Simulation summary

1. HgSc₄As₄Se in No. 160, +3% uniaxial strain along [11-20]: SevenNet-l3i5 (machine-learned potential) volume 29 Å³/atom
2. HfSiC₂ in No. 26, -1.2% biaxial strain in the (001) plane: BLYP volume 13 Å³/atom
3. YZr2N3 in P-3m1: MACE-MPA-0 (machine-learned potential) volume 13 Å³/atom
4. SrAuSb in No. 194: DFT (PBEsol) volume 27 Å³/atom; vs measured: volume = 27.40 Å³/atom (diffraction)
5. H₂InI₃Br₂ in No. 1: rVV10 volume 33 Å³/atom
6. Sr₃GeO₅ in No. 215, at 5 GPa: DFT (PBEsol) volume 16 Å³/atom
7. RbBaP in P63/mmc: MACE-MPA-0 (machine-learned potential) volume 33 Å³/atom
8. Zr₂Se in No. 164: r2SCAN meta-GGA volume 22 Å³/atom; vs measured: Zr2Se (Pnnm): volume = 19.98 Å³/atom (diffraction)
9. ZrTaTiSi6 in P2: SCAN volume 15 Å³/atom
10. Mg₂Cd₂ZnSe₅ in No. 44: PET-MAD-S 1.6 (machine-learned potential) volume 26 Å³/atom
11. CsNaMnTe₂ in No. 119: DFT (PBEsol) volume 34 Å³/atom
12. Ti4GaAlN2 in P-6m2: OFR2 volume 13 Å³/atom
13. K₃GeSe₃ in No. 12, -2.4% biaxial strain in the (010) plane: PET-MAD-S 1.6+D3(BJ) (machine-learned potential) volume 30 Å³/atom
14. ordered BeTe₀.₇₅S₀.₂₅ in No. 6: MACE-MPA-0+D3(BJ) (machine-learned potential) volume 21 Å³/atom
15. Na2LiSe3 in Cm: DFT (PBEsol) volume 25 Å³/atom
16. LiRh₂Al in No. 225: PET-OMat-S (machine-learned potential) volume 13 Å³/atom